{"compound": "rocksalt RbBr", "method": "r2SCAN+rVV10, Reuss's bound at 300 K", "bulk modulus [GPa]": 14, "lab value": "bulk modulus 13 GPa (polycrystal, 298 K)"}
{"compound": "BaTiSi3O9", "space_group": "P-6c2", "method": "PBEsol, Reuss's bound at 300 K, on the crystal relaxed again in that", "bulk modulus [GPa]": 111, "lab value": "bulk modulus 117.9 GPa (benitoite, low-pressure hexagonal, single crystal, single-crystal X-ray diffraction compression)"}